| Compound | Space group | Case | Method | Remark | Result | measured |
|---|---|---|---|---|---|---|
| AuSn | P21/m | - | HSE | - | computed energy gap 0.00 eV | AuSn (B8_1, P63/mmc): band gap 0 eV (a metal, no gap) |
| Hg2Br3I | Cm | at 0.5 GPa | HSE06+D3 | - | volume per atom 34.8 Å^3/atom | - |
| Au3 Cu2 Sn1 | C2/m, no. 12 | - | HSE | doubtful: it relaxed to a cell whose proportions differ from the given one's by over 8% | computed energy gap 0.00 eV | - |
| YClIBr | C2 | - | LDA | - | computed energy gap 2.83 eV | - |
| S3 Sn2 | P-3m1, no. 164 | - | optB88-vdW | doubtful: it includes the strain energy of another functional's geometry | ΔH_f -0.53 eV atom⁻¹ | S3 Sn2 (Pnma): formation enthalpy -254 kJ/mol (at 298 K, by Knudsen effusion) |
| Hf2 Zn1 Zr3 | P4/mmm, no. 123 | - | PET-OMat-S (machine-learned potential) | - | ΔH_f -0.08 eV atom⁻¹ | - |
| Al2 O3 S3 Si2 | P1, no. 1 | - | r²SCAN | doubtful | m_e* 0.55 m₀ | - |
| As1 I1 Te1 | P6₃mc, no. 186 | - | rVV10 | - | m_e* 0.69 m₀ | - |
| Al3 Hf1 Ir3 Mg3 Zr2 | Imm2, no. 44 | - | r²SCAN | - | ω_max(Γ) of the simulation cell 370.5 1/cm; mixing energy relative to MgZrIrAl and MgHfIrAl in the F-43m structure -0.049 meV per atom | - |
| Ge1 Ni1 Sn1 | F-43m, no. 216 | - | HISS | - | near-Fermi-level density of states (DOS, window half-width ≈ 0.2 eV) 0.278 states/eV per atom; Fermi velocity averaged over the Fermi surface 10.91 10⁵ m/s | - |
| Ag2 Ge1 P1 Sr1 | I4mm, no. 107 | - | HSE | - | computed energy gap 0.00 eV | - |
| Al2 Cu1 W1 | I4/mmm, no. 139 | - | MACE-MPA-0 (machine-learned potential) | without LO-TO splitting | ω_max(Γ) 257 1/cm | - |
| In4AsSb3 | P-4m2 | - | TM | - | ΔH_f -0.05 eV atom⁻¹ | - |
| Ti2LiSb3 | P-4m2 | - | LAK | - | ΔH_f -0.29 eV atom⁻¹ | - |
| Hf1 Mo1 Rh1 Ta1 | P4mm, no. 99 | - | r²SCAN | - | electron-phonon resistivity at 300 K 18.2 μΩ cm | - |
| Ba2 La1 O6 Ta1 | R-3, no. 148 | +0.8% [1-100] uniaxial strain | HSE | doubtful: the cells may differ in a second way, such as a distortion that only some of them made, so their differences needn't come from the stated change | computed min. direct gap 5.228 eV; stress along the uniaxial loading direction (positive for tension) 0.686 GPa | - |
| C2 V2 Zr1 | Immm, no. 71 | - | PBEsol+DMFT | - | computed energy gap 0.00 eV | - |
| Be1 Cu2 Ge1 Se4 | I-42m, no. 121 | - | r²SCAN | doubtful: the gap is so narrow that the bands may be crossed or inverted | computed energy gap 0.04 eV | - |
| C1 Ge1 Si6 | R3m, no. 160 | - | PET-OMat-S (machine-learned potential) | - | volume per atom 18.4 Å^3/atom | - |
| Al2 As1 In1 P1 Sb1 | C2, no. 5 | - | r²SCAN | - | volume per atom 25.7 Å^3/atom | - |
| γ-CuTi-type TiAg | - | - | OFR2 | - | near-Fermi-level density of states (DOS, window half-width ≈ 0.2 eV) 0.421 states/eV per atom; Fermi velocity averaged over the Fermi surface 4.326 10⁵ m/s | - |
| Pb5S4Te | P3m1 | - | GW (G0W0@r2SCAN) | - | computed energy gap 1.26 eV | - |
| Y2NBi | P4/nmm | -1% biaxial strain in the (110) plane | GGA-PBEsol | - | lowest zone-center optical phonon frequency (negative if imaginary) 49.73 1/cm | - |
| Mo1 Ta3 W4 | Cmmm, no. 65 | - | GGA-PBEsol | - | lowest zone-center optical phonon frequency (negative if imaginary) 137.6 1/cm; electron-phonon mass enhancement parameter λ 0.201; mean free path of electrons at 300 K 21.79 nm | - |
| ZrPtPdZn | F-43m | - | GGA-PBEsol | - | direction-averaged ρλ 10.65 10⁻¹⁶ Ω m² | - |
| Nb6 Pd1 Rh1 | Pm-3, no. 200 | - | optPBE-vdW | - | near-Fermi-level density of states (DOS, window half-width ≈ 0.4 eV) 1.043 states/eV per atom; mixing energy relative to Nb₃Rh and Nb₃Pd in the Pm-3n structure -0.220 meV per atom | - |
| K1 Li2 Rb1 Se2 | P4mm, no. 99 | - | TM | doubtful: the cell isn't fully relaxed | computed min. direct gap 2.655 eV | - |
| Cu1 Ga1 Pd1 Zn1 | F-43m, no. 216 | - | MACE-MPA-0 (machine-learned potential) | - | single-crystal elastic constant C11 116.5 GPa; single-crystal elastic constant C12 119.3 GPa; single-crystal elastic constant C44 53.53 GPa | - |
| Cd2 Hg2 S2 Se1 Te1 | Pm, no. 6 | -2% [010] uniaxial strain | GGA-PBEsol | - | computed energy gap 0.00 eV | - |
| Al2 Hf1 Mg1 | P4/mmm, no. 123 | at the lattice parameters of HfZnAl₂ | r²SCAN | - | computed energy gap 0.00 eV | - |
| CdGa2SiAs4 | I-42m | - | GGA-PBEsol | - | ΔH_f -0.20 eV atom⁻¹ | - |
| Sn2 Ti1 Zr5 | I4/mmm, no. 139 | - | GAM | - | near-Fermi-level density of states (DOS, window half-width ≈ 0.4 eV) 1.331 states/eV per atom | - |